DFT results

At the HSE06 hybrid DFT level, orthorhombic FLuO5Ti2 (Pnma, no. 62) shows a calculated least direct gap of 4.67 eV, a density of 6.12 g/cm³ and an energy above competing phases of 22 meV/atom. According to HSE06 hybrid DFT, trigonal B2F6Te (P3_121, no. 152) has a calculated least direct gap of 2.68 eV. According to rev-vdW-DF2, trigonal CClIY2 (P3m1, no. 156) has a calculated least direct gap of 0.85 eV. According to HSE06+D3, rhombohedral AlTe (aluminum telluride) (R3m, no. 160) has a calculated least direct gap of 2.49 eV, a calculated band gap with spin-orbit coupling of 1.08 eV, a density of 4.38 g/cm³ and an energy above competing phases of 16 meV/atom. According to HSE06 hybrid DFT, orthorhombic La2O4SeSi (Pbcm, no. 57) has a calculated least direct gap of 3.90 eV and a calculated band gap with spin-orbit coupling of 3.79 eV. At the HSE06 hybrid DFT level, rhombohedral Al3BC (R3m, no. 160) shows a calculated least direct gap of 1.18 eV. In experiments on Ca3OSi (Pnma), the band gap is 0.87 eV (powder, diffuse reflectance). According to HSE06 hybrid DFT, hexagonal Ca3OSi (P6_3/mmc, no. 194) has a calculated least direct gap of 1.30 eV, a density of 2.57 g/cm³ and an energy above competing phases of 57 meV/atom. At the HSE06 hybrid DFT level, monoclinic O11Ta2Te2 (P2_1/c, no. 14) shows a calculated least direct gap of 2.85 eV. At the HSE06+D3 level, orthorhombic AsB3P2 (Imm2, no. 44) shows a calculated least direct gap of 2.52 eV, a calculated band gap with spin-orbit coupling of 1.77 eV, a density of 3.95 g/cm³ and an energy above competing phases of 6 meV/atom. At the HSE06 hybrid DFT level, triclinic AsBiNiO5 (P-1, no. 2) shows a calculated least direct gap of 4.47 eV, a density of 6.65 g/cm³ and an energy above competing phases of -16 meV/atom. At the HSE06 hybrid DFT level, KCuHgHfO4 (P2/m) shows a calculated least direct gap of 3.07 eV, a density of 6.76 g/cm³ and an energy above competing phases of 83 meV/atom. Experimentally, TiO2 (I41/amd) has a smallest direct gap of 3.5 eV (anatase) and a density of 3.9 g/cm³ (anatase, theoretical density). At the HSE06 hybrid DFT level, anatase TiO2 (I41/amd) shows a calculated least direct gap of 4.03 eV, a density of 3.91 g/cm³ and an energy above competing phases of -160 meV/atom. At the HSE06 hybrid DFT level, rhombohedral Bi12O24RuTeY2 (R3, no. 146) shows a calculated least direct gap of 1.93 eV and a calculated band gap with spin-orbit coupling of 1.59 eV. At the HSE06 hybrid DFT level, FeCr3N4 (P4/mmm) shows a calculated least direct gap of 1.57 eV. According to HSE06 hybrid DFT, orthorhombic GeMg3S4 (Cmmm, no. 65) has a calculated least direct gap of 2.79 eV and a calculated band gap with spin-orbit coupling of 2.27 eV. When AgTaO3 (perovskite type) is measured, the density is 9.244 g/cm³ (X-ray cell volume). According to HSE06 hybrid DFT, AgTaO3 (R-3c) has a calculated least direct gap of 3.62 eV, a calculated band gap with spin-orbit coupling of 3.48 eV, a density of 9.20 g/cm³ and an energy above competing phases of 8 meV/atom. According to HSE06 hybrid DFT, monoclinic AlGeMgO6Y (C2/c, no. 15) has a calculated least direct gap of 5.48 eV and a calculated band gap with spin-orbit coupling of 5.48 eV. According to HSE06 hybrid DFT, DySbO3 (Pnma) (remark: 4f levels left out) has a calculated least direct gap of 3.79 eV and a calculated band gap with spin-orbit coupling of 3.39 eV. At the HSE06 hybrid DFT level, Ca2MgO3 (P-3m1) shows a calculated least direct gap of 6.01 eV. According to HSE06 hybrid DFT, monoclinic AcCuSeTe (P2_1/c, no. 14) has a calculated least direct gap of 1.35 eV and a calculated band gap with spin-orbit coupling of 1.09 eV. In the lab, LaNiO3 (rhombohedral, R-3c) shows a density of 7.219 g/cm³. According to HSE06 hybrid DFT, monoclinic LaNiO3 (lanthanum nickel oxide) (P2_1/m, no. 11) has a calculated least direct gap of 2.67 eV, a density of 6.17 g/cm³ and an energy above competing phases of 38 meV/atom. According to HSE06 hybrid DFT, triclinic LiYMo6S8 (lithium yttrium molybdenum sulfide) (P-1, no. 2) has a calculated least direct gap of 1.56 eV and a calculated band gap with spin-orbit coupling of 1.34 eV. Experimentally, InSb (F-43m) has a band gap of 0.18 eV (cubic, 300 K). According to HSE06 hybrid DFT, InSb-I has a calculated least direct gap of 0.37 eV. According to HSE06 hybrid DFT, Ca3(BO3)As (P63/mmc) has a calculated least direct gap of 3.06 eV. According to HSE06 hybrid DFT, Mg2HfSn3I14 (P1) has a calculated least direct gap of 2.49 eV and a density of 4.34 g/cm³. According to HSE06 hybrid DFT, tetragonal Be2C2Si (P4_2/nmc, no. 137) has a calculated least direct gap of 1.89 eV, a density of 2.87 g/cm³ and an energy above competing phases of 192 meV/atom. At the HSE06 hybrid DFT level, orthorhombic Ba4Cs3K3O12Ta2 (F222, no. 22) shows a calculated least direct gap of 4.28 eV. At the HSE06 hybrid DFT level, cubic LuIn3O6 (lutetium indium oxide) (Ia-3, no. 206) shows a calculated least direct gap of 3.25 eV, a density of 7.66 g/cm³ and an energy above competing phases of 31 meV/atom. According to r2SCAN+rVV10, Li2SrCdAs2 (P3m1) has a calculated least direct gap of 0.78 eV. According to HSE06 hybrid DFT, trigonal CHf2N4 (P-3m1, no. 164) has a calculated least direct gap of 3.87 eV and a calculated band gap with spin-orbit coupling of 3.53 eV. According to HSE06 hybrid DFT, rhombohedral KScSe2 (potassium scandium selenide) (R-3m, no. 166) has a calculated least direct gap of 3.11 eV, a density of 3.84 g/cm³ and an energy above competing phases of -120 meV/atom. At the r2SCAN meta-GGA level, cubic C2MgO6Sc6 (Fm-3m, no. 225) shows a calculated least direct gap of 0.08 eV.